compound, space group, case, functional, remark, result, experiment
MgHg3Zn2S6, P3m1, keeping the CdHg3Zn2S6 lattice, DFT (PBE), -, average nearest-neighbour interatomic distance 2.471 Å; mean Mg-site bond distance (CN = 4) 2.487 Å, -
Sn2SbNbO6, Amm2, -, MACE-MPA-0 (machine-learned potential), -, atomic volume 17.5 Å³/atom, -
V3PdCu3In, P4mm, -, revPBE, -, density of electronic states g(E) within roughly 0.2 eV on either side of the Fermi level 0.841 states/eV per atom, -
delta-tantalum mononitride, Fm-3m, -, DFT (PBEsol), -, atomic volume 10.5 Å³/atom, TaN (P6/mmm): volume = 11.31 Å³/atom (diffraction)
wurtzite magnesia, P6_3mc, -, MACE-MPA-0+D3(BJ) (machine-learned potential), -, lowest optical-branch frequency at the BZ center (negative for an imaginary mode) 182.0 cm-1, -
BiAs3Se3Te3, -, "sheet, keeping the BiSb3Se3Te3 lattice", r2SCAN meta-GGA, -, electron effective mass m* 0.14 m0, -
In4PAs2Sb, I-42m, -, r2SCAN meta-GGA, -, atomic volume 29.1 Å³/atom, -
Zn4WO7, F-43m, -, DFT (PBEsol), -, elastic stiffness coefficient c44 55.11 GPa; polycrystalline Poisson's ratio ν (Hill average) 0.394; longitudinal acoustic velocity (polycrystalline average) 5.963 km s⁻¹; isotropic aggregate V_S 2.491 km s⁻¹; Debye temperature Θ_D from the average sound velocity 356.9 K, -
B3Ta3N8, Pm, -, DFT (PBE), -, mean Ta-site bond distance (CN = 4) 1.959 Å, -
AlBNAs, P3m1, -, rev-vdW-DF2, -, density of electronic states g(E) within roughly 0.2 eV on either side of the Fermi level 0.133 states/eV per atom, -
ordered Sn0.25Ge0.375Si0.375, P3m1, P = 8 GPa, PET-OMAD-S (machine-learned potential), without LO-TO splitting, highest-frequency Γ mode without LO–TO splitting 495 cm-1, -
Co4Hf4Si7, I4/mmm, (001) plane strained biaxially by -3%, DFT (PBE), -, lattice parameter along the a axis 12.47 Å; unit-cell parameter c 5.127 Å; crystallographic density D_x 9.549 g/cm³; average nearest-neighbour interatomic distance 2.420 Å; min. Si–1NN distance 2.303 Å; longest Si bond length in the first coordination shell 2.747 Å, "unstrained Co4Hf4Si7 (Co4Zr4Ge7 type, I4/mmm): a = 12.73, c = 5.02 Å"
GeC3O8, C2, -, BLYP, -, calculated energy band gap 4.29 eV, -
HfCo3, R-3m, -, PET-OMat-S (machine-learned potential), -, lowest optical-branch frequency at the BZ center (negative for an imaginary mode) 70.21 cm-1, -
AgNiSb2, P-3m1, -, DFT (PBE), -, crystallographic density D_x 8.073 g/cm³; average nearest-neighbour interatomic distance 2.686 Å; lattice parameter along the a axis 4.173 Å; unit-cell parameter c 5.594 Å; mean Ag-site bond distance (CN = 8) 2.909 Å, -
BaCr2Sb2O7, C2, -, r2SCAN meta-GGA, -, "calculated gap between occupied and unoccupied bands at the sampled k-points (may overestimate the band gap, reported as 0 below 0.1 eV) 1.15 eV", -